Simulation summary

Al2BN3 (P3m1, No. 156), under 4 GPa pressure by PET-OMat-S (machine-learned potential) -> mean atomic volume 9.0 Å³ per atom
Cd6S3Se2Te (P3m1, No. 156) by Stillinger-Weber (force field) -> mean atomic volume 27.1 Å³ per atom
InS4SbTl2 (P-42c, No. 112) by LDA -> mean atomic volume 25.9 Å³ per atom
Co4B3 (C2/c) by MACE-MPA-0 (machine-learned potential) -> mean atomic volume 8.3 Å³ per atom
Pb2SnTiO6 (P4/mmm) by PBEsol -> mean atomic volume 12.8 Å³ per atom
BSi2Ta6 (P-62m, No. 189) by SevenNet-l3i5 (machine-learned potential) -> mean atomic volume 15.7 Å³ per atom
NbO6Sr2Ti (P4/mmm, No. 123), +1% isotropic strain within the (001) plane by PBEsol -> mean atomic volume 12.6 Å³ per atom
CaO2Sr (P4/mmm, No. 123) by MACE-MPA-0 (machine-learned potential) -> mean atomic volume 15.9 Å³ per atom
GaO6Sc3 (R3, No. 146), under 5 GPa pressure by PBEsol -> mean atomic volume 11.4 Å³ per atom
cubic tungsten(VI) oxide, ε_[001] = +1%, uniaxial by MACE-MPA-0 (machine-learned potential) -> mean atomic volume 14.5 Å³ per atom; vs expt.: unstrained WO3 (P21/c): volume 13.22 Å³/atom (diffraction)
GaInO3 (R32, No. 155) by LDA -> mean atomic volume 11.0 Å³ per atom; vs expt.: GaInO3 (P63/mmc): volume 11.42 Å³/atom (diffraction)
antifluorite potassium hexabromorhenate(IV) (Fm-3m, No. 225), -1.2% isotropic strain within the (001) plane by PBE (remark: not the ground state) -> mean atomic volume 33.1 Å³ per atom; vs expt.: unstrained K2ReBr6 (Fm-3m): volume 31.65 Å³/atom (diffraction)
CoGa8Y2 (P4/mmm, No. 123) by PBEsol -> mean atomic volume 17.5 Å³ per atom
CdMnTe2 (Cm, No. 8), +0.75% isotropic strain within the (001) plane by PBE -> mean atomic volume 34.2 Å³ per atom
Co3CuTaW (R3m, No. 160), +0.5% isotropic strain within the (0001) plane by EAM (force field) -> mean atomic volume 13.1 Å³ per atom
Cd3HgS3Se (P3m1, No. 156) by PET-OMat-S+D3(BJ) (machine-learned potential) -> mean atomic volume 26.2 Å³ per atom
IrPtSi2 (P21/m, No. 11), +1.5% isotropic strain within the (010) plane by PET-MAD-S 1.6 (machine-learned potential) -> mean atomic volume 15.0 Å³ per atom
BrCl2K3 (P3m1, No. 156) by PBE -> mean atomic volume 33.8 Å³ per atom
WMoSe4 (Pmma) by GFN1-xTB (tight binding) -> mean atomic volume 19.3 Å³ per atom
Ca2SeSO6 (Pmn21), +1.2% biaxial strain in the (001) plane by PET-OMat-S+D3(BJ) (machine-learned potential) -> mean atomic volume 14.3 Å³ per atom
Ba2IrO4 (I4/mmm), +3% uniaxial strain along [100] by MACE-MPA-0 (machine-learned potential) -> mean atomic volume 16.1 Å³ per atom
MnTe2Zn (Cm, No. 8), +0.75% isotropic strain within the (010) plane by MACE-MPA-0 (machine-learned potential) -> mean atomic volume 31.7 Å³ per atom
As2O7Pb2 (Fd-3m, No. 227) by MACE-MPA-0 (machine-learned potential) -> mean atomic volume 13.1 Å³ per atom
BiSbSTe2 (R3m) by LDA -> mean atomic volume 28.7 Å³ per atom